Computed values

Re2S3Se in Pm, P(Se), 1 in 4 by PBE+D3(BJ) => lattice constant a 5.778 Å, lattice constant b 3.031 Å, lattice constant c 6.325 Å, mean distance from the doped site to its 3 nearest neighbours 2.483 Å, change in volume per atom -1.216 %
tetragonal EuTiO3 by LDA => lattice constant a 5.368 Å, lattice constant c 7.779 Å, density 7.342 g/cm³, mean distance to the nearest neighbour 2.044 Å, mean distance from Eu to its 8 nearest neighbours 2.572 Å; vs experiment: a = 5.519, c = 7.816 Å (tetragonal perovskite, 100 K, high-resolution powder x-ray diffraction); EuTiO3 (perovskite type, Pm-3m): density 6.952 g/cm³ (X-ray cell volume)
Zr2AlN MAX phase by PBE => lattice constant a 3.254 Å, lattice constant c 14.40 Å
Ni4MnCu3 in I4/mmm, Pd(Cu) (next to 4 Cu and 8 Ni), 16.7% Pd by PBE => lattice constant a 5.166 Å, lattice constant c 7.080 Å, mean distance from the doped site to its 12 nearest neighbours 2.580 Å, change in volume per atom 2.453 %
TlGaPAs in Pmm2, under -0.75% of biaxial strain in the (001) plane ({001} on the underlying tetragonal axes) by PBEsol => lattice constant a 4.050 Å, lattice constant b 4.092 Å, lattice constant c 5.930 Å
InBTeF4 in F-43m by PBE => lattice constant a 7.726 Å
GaAl2Sb3 in P3m1 by PBE => lattice constant a 4.404 Å, lattice constant c 10.78 Å, density 4.485 g/cm³, mean distance to the nearest neighbour 2.695 Å, shortest distance between two atoms 2.691 Å
CdHgSSe in R3m, As substituting for Se, 1 in 7 by PBEsol => lattice constant a 4.229 Å, lattice constant c 20.77 Å, mean distance from the doped site to its 4 nearest neighbours 2.564 Å, change in volume per atom -0.223 %
InGa3Se4 in P3m1, Bi(Se) (site 4 of 4), 1 in 16 by r2SCAN+D3(BJ) => lattice constant a 3.846 Å, lattice constant c 16.19 Å, mean distance from the doped site to its 3 nearest neighbours 2.692 Å, change in volume per atom 1.113 %
MoReS4, ultrathin sheet by PBEsol => lattice constant a 3.079 Å, lattice constant b 5.456 Å, mean distance to the nearest neighbour 2.379 Å, height between the outermost atoms 3.301 Å, mean distance from Re to its 6 nearest neighbours 2.384 Å
GeSi3 in P3m1, P(Si) (site 8 of 9), 1 in 27 by PBEsol => lattice constant a 3.867 Å, lattice constant c 19.06 Å, mean distance from the doped site to its 4 nearest neighbours 2.373 Å, change in volume per atom -0.182 %
CdTiH3F3 in Pmmm, O(F) (1-fold site), 8.33% O by PBEsol => lattice constant a 3.642 Å, lattice constant b 3.812 Å, lattice constant c 8.602 Å, mean distance from the doped site to its nearest neighbour 1.677 Å, change in volume per atom -0.864 %